We ran vdW-DF2 on rhombohedral Ba2SrCu3As3 (No. 155) (+1% [11-20] uniaxial strain) and found that its density of states within about 0.4 eV of the Fermi level is 0.269 states/eV per atom.
When hexagonal TiO2 (No. 194) is calculated with DFT (PBEsol), the computed band gap is 3.30 eV. As measured, TiO2 (phase not stated) has a band gap of 3.0 eV (298 K).
We ran optPBE-vdW on 1T-NbS2 (P-3m1) and found that its bulk modulus is 40 GPa. As measured, NbS2 (3-layer polytype, R3m) has a bulk modulus of 57 GPa (powder X-ray diffraction in a diamond anvil cell to 14 GPa).
When tetragonal Hf5Mn4Cu (No. 123) is calculated with vdW-DF-cx, the computed band gap is 0.00 eV.
We ran PET-MAD-S 1.6 (machine-learned potential) on kesterite Ag2ZnSiS4 (remark: without LO-TO splitting) and found that its top optical phonon is 473 cm-1.
When SmRhP (I41md) is calculated with PET-OMat-S (machine-learned potential), the energy of formation is -1.25 eV/atom.
We ran DFT (PBEsol) on tetragonal UPt2Si2 (No. 139) and found that its net moment is 0.00 μB/atom.
We ran vdW-DF2 on In3Ga3PAs5 (R3) (+0.5% uniaxial strain along [0001]) and found that its energy relative to the unstrained cell is 0.177 meV/atom and its uniaxial stress, positive in tension is 0.438 GPa.